Q: What does Tersoff (force field) give for CSi5 (R32) (-0.5% biaxial strain in the (0001) plane)?
A: The cell volume per atom is 15.7 Å³ per atom.

Q: What does mTASK give for ZrTiSnS6 (R3, #146) (ε_biax = +2% in the (0001) plane, all other strains zero)?
A: The theoretical lowest direct bandgap is 1.651 eV.

Task: estimate the BEEF-vdW result for TiSb4 (Ibam).
Answer: cell volume per atom 26.2 Å³ per atom

Task: estimate the RS-DDH result for HgF (I4/mmm) (at 0.5 GPa).
Answer: theoretical energy band gap 2.87 eV

Q: What does DFT (r2SCAN) give for Co3PtPdNi7 (Fmmm, #69)?
A: The cell volume per atom is 11.5 Å³ per atom.

Task: estimate the r2SCANh result for Hf2NbVO8F2 (Cm, #8) (at p = 4 GPa).
Answer: theoretical energy band gap 4.32 eV

Task: estimate the HSE06+D3(BJ) result for lutetium sesquisulfide (R-3m, #166).
Answer: theoretical lowest direct bandgap 3.501 eV and median optical transition energy 6.841 eV

Task: estimate the hybrid DFT (HSE06) result for ScPd2Sb (Fm-3m, #225).
Answer: formation energy -1.07 eV/atom

Q: What does SOGGA give for Sr2FeNbO6 (C2/m) (remark: not the ground state)?
A: The cell volume per atom is 12.3 Å³ per atom.

Task: estimate the r2SCAN+rVV10 result for BaAuCu2 (R-3m, #166).
Answer: near-Fermi-level density of states (DOS, window half-width ≈ 0.2 eV) 0.493 states/eV per atom and Fermi-surface average of v_F 5.066 10⁵ m/s

Task: estimate the r2SCAN+D3(BJ) result for δ-GaSe (P63mc) (+1.5% shear strain between [1-100] and [11-20]).
Answer: average distance from each atom to its closest neighbor 2.441 Å, shortest Se nearest-neighbour distance 2.451 Å and longest Se–X distance (X = first-shell neighbor) 2.462 Å

In the lab, La3CoInS7 (P63) shows a = 10.131, c = 6.276 Å (173 K, diffraction).
Task: estimate the DFT (PBEsol) result for La3CoInS7 (P6_3, #173) (antiferromagnetic order between adjacent (0001) planes).
Answer: length of lattice vector a 9.921 Å, unit cell dimension c 6.265 Å, crystal density 5.068 g/cm³ and average distance from each atom to its closest neighbor 2.504 Å

Q: What does AM05 give for SnPtNi6 (P4/mmm, #123)?
A: The near-Fermi-level density of states (DOS, window half-width ≈ 0.4 eV) is 1.311 states/eV per atom, the spin polarization ratio near the Fermi energy is -25.07 % and the largest on-site spin moment is 0.670 Bohr magnetons.

Q: What does r2SCAN+rVV10 give for quaternary Heusler CrFeCoGe (-0.8% biaxial strain parallel to (001))?
A: The cell volume per atom is 11.3 Å³ per atom.

Q: What does hybrid DFT (HSE06) give for Cd7ZnSeTe7 (R3m, #160) (remark: doubtful: it includes the strain energy of another functional's geometry)?
A: The formation energy is -0.60 eV/atom.

Task: estimate the DFT (r2SCAN) result for Ba6Ni5O15 (R32).
Answer: cell volume per atom 13.9 Å³ per atom

When C6F6 (I41/a) is measured, the volume is 12.62 Å³/atom (125 K, diffraction).
Q: What does DFT (LDA) give for C6F6 (P2_1/c, #14)?
A: The cell volume per atom is 11.0 Å³ per atom.

Task: estimate the PET-OMat-S+D3(BJ) (machine-learned potential) result for Hf4ZrS6Se4 (P3m1, #156) (at p = 1 GPa).
Answer: cell volume per atom 22.1 Å³ per atom

Task: estimate the WC result for Mg4TaAg5 (P4/mmm).
Answer: R at 589 nm 70.60 %, real refractive index (589 nm) 1.976, k (589 nm) 4.246, real refractive index (193 nm) 1.031 and k (193 nm) 1.423

Q: What does PET-OMAD-S (machine-learned potential) give for SrY2S4 (P2/m, #10)?
A: The formation energy is -2.17 eV/atom.

Task: estimate the DFT (r2SCAN) result for Ag6O2ClBr (Cmmm, #65) (remark: doubtful).
Answer: isotropic shear modulus μ (Hill approximation) 4.80 GPa, E_VRH 14.09 GPa, ν (Hill average) 0.469, longitudinal acoustic velocity (polycrystalline average) 3.346 km/s, transverse sound velocity v_t of the polycrystalline aggregate 0.814 km/s and Θ_D (elastic) 105.2 K

Q: What does DFT (LDA) give for W3CrO12 (Cm, #8) (remark: doubtful)?
A: The direction-averaged hole mass m_h (harmonic mean) is 1.607 mₑ.

Q: What does WC give for NiAu2 (Cmmm, #65) (Cmmm ordering)?
A: The theoretical energy band gap is 0.00 eV.

Q: What does AM05 give for YGaF6 (Fm-3m, #225)?
A: The formation energy is -3.34 eV/atom.